Calculated properties

Q: What does hybrid DFT (HSE06) give for Ag2Nb4O11 (R-3c)?
A: The calculated bandgap is 3.58 eV.
When Ag2Nb4O11 (R3c) is measured, the band gap is 3.1 eV.

Q: What does r²SCAN+rVV10 give for Bi1 Sb2 Y3 (#71)?
A: The second-order elastic constant C11 is 114 GPa, the second-order elastic constant C12 is 18.3 GPa, the second-order elastic constant C13 is 59.5 GPa, the second-order elastic constant C22 is 155 GPa, the second-order elastic constant C23 is 18.3 GPa and the second-order elastic constant C33 is 114 GPa.

Task: estimate the DFT (r2SCAN) result for ZrMn2BC (Cmcm) (remark: metallic, and in good metals electrons carry most of the heat).
Answer: bulk/shear modulus ratio 1.56, P-wave velocity V_P 7.27 km s⁻¹, S-wave velocity V_S 4.28 km s⁻¹, mean sound speed 4.74 km s⁻¹, θ_D 632 K and κ_min 1.8 W m⁻¹ K⁻¹

Task: estimate the r²SCAN shifted to the HSE06 gap result for As1 Bi1 Mg1 O5 (#2).
Answer: principal refractive index at 589 nm (axis inclined 43° to c) 1.96, RI at 589 nm (vibration direction 40° from a) 1.98 and refractive index n at 47° from [010] (λ = 589 nm) 2.03